First-principles data

## IrAl (Pm3̄m, No. 221), at the lattice parameters of FeAl
GGA-PBE results
mean nearest-neighbour distance: 2.495 Å
⟨dNN⟩ (Ir site, 8-fold coordination): 2.495 Å

## Sr₃Ca₃Au₂Hg₂ (Amm2, No. 38), (001)-plane biaxial strain: +2%
GGA-PBEsol results
length of lattice vector a: 4.393 Å
b lattice parameter: 12.02 Å
c: 11.72 Å
mass density: 6.322 g/cm³
mean nearest-neighbour distance: 3.192 Å
minimum first-shell distance around Sr: 3.267 Å

## YScAlN3 (Imm2), at 4 GPa
GGA-PBE results
reciprocal of the direction-averaged inverse hole effective mass: 0.384 m0

## PbSiGe₆ (Amm2, No. 38), +1.6% [010] uniaxial strain
PBEsol+D3 results
theoretical E_gap: 0.0 eV

## BaPS3 (P21/c)
r²SCAN results
reciprocal of the direction-averaged inverse hole effective mass: 1.311 m0

## CaF2-type nickel disilicide
GGA-PBEsol results
lowest optical phonon frequency at Γ (imaginary shown as negative): 310.9 cm⁻¹

## NbVMoO8 (Cm)
r²SCAN results
minimum first-shell distance around V: 1.609 Å
maximum distance from V to its first-shell neighbors: 1.719 Å

## CdInS₂Br (C2/m, No. 12)
r²SCAN+D3(BJ) results
remark: doubtful
reciprocal of the direction-averaged inverse hole effective mass: 0.928 m0

## CoPt3Si4 (Pm)
DFT-LDA results
density of states N(E) averaged over approximately EF ± 0.2 eV: 0.267 states/eV per atom

## alpha-cesium lead bromide, +0.8% [111] uniaxial strain
GGA-PBE results
reciprocal of the direction-averaged inverse hole effective mass: 0.181 m0
strain-induced change in total energy: 0.099 meV per atom
uniaxial stress (tension positive): 0.092 GPa
measured: unstrained CsPbBr3 (Pnma): hole mass = 0.26 m_e (angle-resolved photoelectron spectroscopy)

## Lu2ScInN4 (I-4m2), -2.25% biaxial strain in the (110) plane
GGA-PBEsol results
strain-induced change in total energy: 17.63 meV per atom
mean biaxial stress (tension positive): -9.925 GPa

## Fe₅Co₂MnNi₂ (P4/mmm, No. 123), at a pressure of 6 GPa
r²SCAN results
theoretical E_gap: 0.0 eV

## NaTaO₃ (sodium tantalate) (R3c, No. 161)
r²SCAN results
ω_max(Γ) of the simulation cell: 953.7 cm⁻¹

## CaLu₂CrO₆ (R3̄, No. 148)
GGA-PBEsol results
magnetization M: 0.2 μ_B/atom

## Sr₃CrMn₂O₉ (R3m, No. 160)
PBE+U results
largest atomic spin magnetic moment: 3.010 Bohr magnetons

## InAgSi2O6 (I-42m)
GW (G0W0@PBEsol) results
theoretical E_gap: 1.8 eV

## zinc-blende cadmium oxide, +1.5% biaxial (001) strain at constant perpendicular cell length
GGA-PBEsol results
strain-induced change in total energy: 4.343 meV per atom
mean biaxial stress (tension positive): 3.000 GPa

## PbSnZnS₃ (I4mm, No. 107)
PET-OMAD-S (machine-learned potential) results
formation energy per atom: -0.5 eV per atom

## SiO₂ (silica) (P6₄22, No. 181)
HSE06@PBE results
theoretical E_gap: 7.4 eV
measured: SiO2 (phase not stated): band gap = 9.0 eV (indirect)

## HfTiSi₂O₈ (I4̄m2, No. 119), (001)-plane biaxial strain: -1.2%
GGA-PBE results
V/N: 10 Å³ per atom

## α-iron
GGA-PBEsol results
C12: 169.5 GPa
C44: 122.4 GPa
largest atomic spin magnetic moment: 2.102 Bohr magnetons
Poisson's ratio νH in the Hill approximation: 0.302
vL (polycrystal): 6.388 km s⁻¹
polycrystalline transverse sound velocity: 3.399 km s⁻¹
measured: C12 = 136 GPa (bcc, single crystal, 300 K, adiabatic), C44 = 116 GPa (bcc, 250 K), ordered moment = 2.18 μB (for Fe, spin moment, 3d plus 4s, neutron diffraction), Poisson's ratio = 0.3 (bcc), longitudinal speed of sound = 5.95 km/s (polycrystal, 295 K), transverse speed of sound = 3240 m/s (293 K)

## AuInS₂ (P3m1, No. 156)
AM05 results
V/N: 25 Å³ per atom

## TiW₅N₆ (C2/m, No. 12)
GGA-PBEsol results
V/N: 10 Å³ per atom

## cubic BaTiO3 (Pm-3m)
r²SCAN results
formation energy per atom: -3.5 eV per atom
measured: BaTiO3 (P4mm): formation enthalpy = -1659.8 kJ/mol (298 K)